Simulation summary

With r2SCAN meta-GGA, we obtain for ScNiGe (Pnma) a theoretical density of 6.324 g/cm^3, an average nearest-neighbor distance ⟨dNN⟩ of 2.507 angstrom, an a of 6.471 angstrom, a unit-cell parameter b of 4.066 angstrom, a cell length c of 7.038 angstrom and a ⟨d⟩ from the Sc site to its 11 NNs of 2.874 angstrom. Measurements on it find a = 6.454, b = 4.071, c = 7.068 Å (powder X-ray diffraction, on the paper's own axes).
Calculations on Hf₂Ru (P4/mmm) (on the lattice of Ta2Ru) with GAM (remark: without LO-TO splitting) yield a highest optical phonon frequency at Γ of 243 1/cm.